Formula  Space group  Theory  Formation energy [eV/atom]  measured
defect chalcopyrite HgGa2S4  I-4  DFT (PBE)  -0.55  -
hexagonal Li2MoO4 (lithium molybdenum oxide)  P63, no. 173  DFT (PBE)  -2.17  Li2MoO4 (R-3): formation enthalpy -1520 kJ/mol, or -2.251 eV/atom (298.15 K, National Bureau of Standards evaluation of thermochemical measurements)